formula & space group & system & method & remark & result & experiment \\
\hline
MnCo7 & P4/mmm & - & r2SCAN & - & net moment 1.9 μB/atom & - \\
Sn3CaBa2O9 & P4/mmm & - & MACE-MPA-0 (machine-learned potential) & - & volume 14 Å³/atom & - \\
Cd4S2SeTe & - & two-dimensional structure & PBEsol & doubtful & work function 4.6 eV & - \\
SnGe4Te5 & I4/mmm & at 6 GPa & PBE & - & change in volume -9.880 % & - \\
MoW3Ta2N6 & P3m1 & - & PET-OMat-S (machine-learned potential) & without LO-TO splitting & top optical phonon 693 cm-1 & - \\
Al4HgMgO8 & F-43m & - & PBEsol & - & static permittivity 10 & - \\
FePrS3 & Pm-3m & - & PBEsol & - & calculated band gap 0.0 eV & - \\
Fe4NiCo3 & Im-3m & -3% uniaxial strain along [001] & PBE & - & density of states within about 0.2 eV of the Fermi level 1.028 states/eV per atom; spin polarisation near the Fermi level -70.81 %; largest spin moment on one atom 2.768 μB; energy relative to the unstrained cell 1.987 meV/atom; uniaxial stress, positive in tension -2.364 GPa & - \\
palladium ditelluride (PdTe2) & Pa-3 & - & PBE & - & volume 25 Å³/atom & PdTe2 (P-3m1): volume 23.90 Å³/atom (113 K, diffraction) \\
MnNaAs & P4/nmm & - & HSE06 & - & calculated band gap 1.5 eV & - \\
Sn4Ge9Si3 & P3m1 & - & PET-OMAD-S (machine-learned potential) & - & lowest optical phonon at the zone centre (negative if imaginary) 25.29 cm⁻¹ & - \\
4H-BaMnO3 & P63/mmc & +1.5% biaxial strain in the (11-20) plane & PBEsol & not the ground state & hole mass (harmonic mean over directions) 1.945 m_e; largest spin moment on one atom 2.407 μB; energy relative to the unstrained cell 4.780 meV/atom; mean in-plane stress, positive in tension 4.097 GPa & BaMnO3 (P63cm): ordered moment 1.31 μB (for Mn, at 1.7 K, by neutron diffraction, on a powder) \\
SrSnO3 & Imma & - & PBEsol & - & volume 13 Å³/atom & SrSnO3 (Pnma): volume 13.07 Å³/atom (diffraction) \\
PtNi & R-3m & -1% biaxial strain in the (0001) plane & SevenNet-0 (machine-learned potential) & - & energy relative to the unstrained cell 3.816 meV/atom; mean in-plane stress, positive in tension -4.638 GPa & - \\
Zn2La & P6/mmm & - & r2SCAN & - & volume 23 Å³/atom & Zn2La (Imma): volume 23.00 Å³/atom (diffraction) \\
Pd2PtTiSi4 & Pm & - & PBE & doubtful: it relaxed to a cell whose proportions differ from the given one's by over 8% & lowest optical phonon at the zone centre (negative if imaginary) 73.26 cm⁻¹ & - \\
AgSbSeTe & P3m1 & +1% biaxial strain in the (0001) plane & SCAN & doubtful: the gap is so narrow that the bands may be crossed or inverted & calculated smallest direct gap 0.413 eV & - \\
ScAlO3 & Pm-3m & - & PBEsol & - & lowest optical phonon at the zone centre (negative if imaginary) -249.1 cm⁻¹ & - \\
TiSn5N8 & F-43m & - & PET-OMAD-S (machine-learned potential) & - & bulk modulus 185 GPa & - \\
Ti2HfPb3O9 & P4/mmm & - & PBEsol & - & volume 13 Å³/atom & - \\
Al2YLaO6 & R32 & +2% biaxial strain in the (0001) plane & r2SCAN & - & calculated smallest direct gap 5.103 eV & - \\
Sn2CuNi & P-3m1 & on the lattice of AuCuSn2 & PBEsol & - & mean distance to the nearest neighbour 2.674 Å; mean distance from the Ni site to its 8 nearest neighbours 2.694 Å & - \\
NbMnP2 & P-3m1 & on the lattice of MnVP2 & PBE & - & net moment 0.3 μB/atom & - \\
cubic perovskite PTO & - & - & PBE & - & calculated smallest direct gap 1.691 eV & - \\